Within PET-MAD-S 1.6 (machine-learned potential), Ti$_5$HfN$_6$ (C2/m, #12) is found to have a volume of 9.9 Å³/atom. Within DFT (PBE), CaAu2Si2 (I4/mmm) (on the lattice of LaAu2Si2) is found to have a resistivity times mean free path, ρλ (along c) of 12.64 10⁻¹⁶ Ω m². Measurements on ZrO2 (P21/c) find a formation enthalpy of -1101 kJ/mol (at 298.15 K). Within DFT-LDA, cubic zirconia (remark: doubtful: it includes the strain energy of another functional's geometry) is found to have a formation energy of -3.84 eV/atom. Within mBJ, PbTiSr$_2$O$_6$ (Amm2, #38) is found to have a hole mass (harmonic mean over directions) of 0.696 m_e. Within DFT (PBE), MnCaSSe (Cm, #8) (under uniaxial strain of +1.6% in the [100] direction, other dimensions fixed) is found to have a net magnetic moment of 0.00 μB/atom. Within DFT (PBEsol), TiHfC$_2$ (C2/m, #12) ((100) in-plane biaxial strain of +3.6%) is found to have a volume of 11.7 Å³/atom. AlScBi$_2$O$_6$ (R3, #146) was studied in MACE-MPA-0 (machine-learned potential), where its volume equals 12.9 Å³/atom. Within SevenNet-l3i5 (machine-learned potential), CaBe2CS (P3m1) (+1.2% biaxial strain in the (0001) plane) is found to have an energy relative to the unstrained cell of 2.553 meV/atom and a mean in-plane stress, positive in tension of 2.545 GPa. Within DFT (PBEsol), WSnNa$_6$O$_8$ (P2, #3) (remark: without LO-TO splitting) is found to have a highest zone-center phonon frequency of 774 cm-1. Within DFT (PBE), TiZrSi$_2$ (P2$_1$/m, #11) ((001) in-plane biaxial strain of +1.6%) is found to have a volume of 16.7 Å³/atom. Pd2GeBi (Cm) (+1% uniaxial strain along [100]) was studied in PET-MAD-S 1.6 (machine-learned potential), where its volume equals 19.5 Å³/atom. An ultrathin sheet of Ga$_6$TeSe$_2$S$_3$ (uniaxial Δa/a$_0$ = +1.6%, with a the shortest lattice vector) was studied in r²SCAN+D3(BJ), where its computed band gap equals 2.19 eV. rock-salt SnSe (Fm-3m) (-0.75% uniaxial strain along [001]) was studied in DFT-LDA, where its lowest optical phonon at the zone centre (negative if imaginary) equals 54.94 cm⁻¹. An ultrathin sheet of YCI (under an in-plane biaxial strain of -1.2%) was studied in DFT-LDA, where its density of states within about 0.2 eV of the Fermi level equals 0.285 states/eV per atom, its energy relative to the unstrained cell equals 2.869 meV/atom and its mean in-plane stress, positive in tension equals -1.245 N/m. Within DFT (PBEsol), Ga$_3$InP$_4$ (Cm, #8) ((100) in-plane biaxial strain of +1.2%) is found to have a hole mass (harmonic mean over directions) of 0.188 m_e, an energy relative to the unstrained cell of 3.080 meV/atom and a mean in-plane stress, positive in tension of 2.020 GPa. Measurements on SiC (24-layer polytype, R3m) find a volume of 10.37 Å³/atom (diffraction). Within DFT (PBE), silicon carbide (SiC) (P3m1, #156) is found to have a volume of 10.8 Å³/atom.